First-principles data

crystal	symmetry	system	method	remark	top zone-centre optical mode [cm⁻¹]	measured
Ba₃Pd₃Zn₃GaSi₂	Cm, #8	-	DFT-r2SCAN	without LO-TO splitting	308	-
AgMg₂InO₄	I-42m, #121	-	SevenNet-0+D3(BJ) (machine-learned potential)	without LO-TO splitting	545	-
Lu₂PdAg	P4/mmm, #123	ε_[110] = +0.5%, uniaxial	MACE-MPA-0 (machine-learned potential)	without LO-TO splitting	92	-
CuInSe₂ (copper indium diselenide)	R3m, #160	-	DFT (LDA)	without LO-TO splitting	232	CuInSe2 (I-42d): highest zone-centre phonon = 212 cm⁻¹ (unpolarised far-infrared reflectivity)
NbCo₃Al₂	P4/mmm, #123	-	DFT-r2SCAN	without LO-TO splitting	397	-
PbTe (lead(II) telluride)	P6₃/mmc, #194	ε_[11-20] = +1.6%, uniaxial	DFT-PBEsol	without LO-TO splitting	107	unstrained PbTe (rocksalt, Fm-3m): highest zone-centre phonon = 31.46 cm⁻¹ (296 K, inelastic neutron scattering)
CoPdNi2	R3m	-1.2% biaxial strain in the (0001) plane	DFT-r2SCAN	without LO-TO splitting	297	-
Be2Pb2P3Sb	C2	on the lattice of Be2Sn2P3Sb	DFT-r2SCAN	without LO-TO splitting	606	-